## Pb4Sr2O4BrCl3 (space group P1, triclinic), -1% (001) biaxial strain
r2SCAN+rVV10 results
mean electron effective mass: 0.56 electron masses

## C3H9Br2IS (space group C2/c, monoclinic), under an applied pressure of 4 GPa
DFT (r2SCAN) results
volume: 12.1 Å³ per atom
observed: C3H9Br2IS (C2/c) at ambient pressure: volume 15.46 Å³/atom (293 K, diffraction)

## SnGe3P4 (space group R-3m)
PET-OMAD-S+D3(BJ) (machine-learned potential) results
volume: 21.4 Å³ per atom

## MoSnS4 (space group Cm, monoclinic)
hybrid DFT (HSE06) results
remark: doubtful: it includes the strain energy of another functional's geometry
formation energy: -0.37 eV per atom

## Co5PdAl6 (space group Cmmm)
DFT (PBEsol) results
volume: 11.8 Å³ per atom

## Zr4BaO9 (space group Pmmn, orthorhombic)
rigid-ion Morse (force field) results
lowest optical phonon at the zone centre (negative if imaginary): 24.04 cm⁻¹

## Co4LaCaGe4 (space group P4/mmm, tetragonal)
DFT (PBEsol) results
formation energy: -0.57 eV per atom

## PtCo4Mo (space group F-43m, cubic)
DFT (PBEsol) results
remark: without LO-TO splitting
highest zone-center phonon frequency: 421 cm⁻¹

## ZnBa2F6 (space group I4/mmm, tetragonal), -1% (110) biaxial strain
DFT (r2SCAN) results
theoretical band gap: 5.67 eV

## TiMoAuAl5 (space group Pmm2)
PET-MAD-S 1.6 (machine-learned potential) results
remark: without LO-TO splitting
highest zone-center phonon frequency: 379 cm⁻¹

## A15 Nb3Si, ε_[001] = +1.6%, uniaxial
DFT (r2SCAN) results
volume: 16.6 Å³ per atom
observed: unstrained Nb3Si (Pm-3m): volume 18.79 Å³/atom (diffraction)

## LiNbO2 (space group P63/mmc), +3% uniaxial strain along [1-100]
DFT (r2SCAN) results
hole mass (harmonic mean over directions): 0.633 m_e
energy relative to the unstrained cell: 10.25 meV/atom
uniaxial stress, positive in tension: 11.42 GPa

## PtNiAl3 (space group P3m1, trigonal)
DFT (r2SCAN) results
bulk modulus: 154 GPa

## Mg6Co2Ag (space group P-3m1)
DFT (PBEsol) results
elastic constant C13: 29.98 GPa
elastic constant C33: 127.4 GPa
elastic constant C44: 24.56 GPa
largest spin moment on one atom: 0.476 μB
Poisson's ratio (Hill average): 0.311
longitudinal speed of sound in a polycrystal: 4.996 km/s

## InTi2Ge (space group P4/mmm, tetragonal)
DFT (PBEsol) results
volume: 16.8 Å³ per atom

## ZnS (zinc sulfide) (space group P3m1, trigonal), -1.6% (11-20) biaxial strain
PET-OMAD-S (machine-learned potential) results
volume: 18.9 Å³ per atom
observed: unstrained ZnS (P63mc): volume 19.81 Å³/atom (diffraction)

## Zn2SbNi3O8 (space group R-3m)
DFT (r2SCAN) results
remark: not the ground state
net magnetic moment: 0.36 μB per atom

## ZnS2C2Se6F6 (space group R-3, rhombohedral)
rev-vdW-DF2 results
density of states within about 0.4 eV of the Fermi level: 0.133 states/eV per atom

## BaTaRhO6 (space group P312)
DFT (PBEsol) results
lowest optical phonon at the zone centre (negative if imaginary): 80.85 cm⁻¹

## NiCoCaGe2 (space group P42/mmc, tetragonal)
MACE-MPA-0 (machine-learned potential) results
shear modulus (Hill average): 44.34 GPa
Young's modulus (Hill average): 114.4 GPa
elastic constant C11: 150.3 GPa
elastic constant C12: 37.51 GPa
elastic constant C13: 75.62 GPa
elastic constant C33: 146.2 GPa

## YSeF (yttrium fluoroselenide) (space group C2/m, monoclinic)
DSH results
theoretical smallest direct gap: 3.970 eV

## Ni5AuPt4 (space group P4/mmm, tetragonal)
OFR2 results
density of states within about 0.2 eV of the Fermi level: 1.255 states/eV per atom
spin polarisation near the Fermi level: -53.07 %
largest spin moment on one atom: 0.758 μB

## zinc-blende cadmium sulfide (space group F-43m, cubic)
PET-OMat-S (machine-learned potential) results
shear modulus (Hill average): 18.48 GPa
Young's modulus (Hill average): 49.71 GPa
elastic constant C11: 83.57 GPa
elastic constant C12: 30.59 GPa
elastic constant C13: 46.46 GPa
elastic constant C33: 67.51 GPa
observed: CdS (hexagonal, P63mc): shear modulus 15 GPa (293 K, polycrystal average from single-crystal data), Young's modulus 42 GPa (293 K, polycrystal average from single-crystal data)

## InPdTi6 (space group Pm-3, cubic), under an applied pressure of 1.5 GPa
DFT (r2SCAN) results
volume: 16.7 Å³ per atom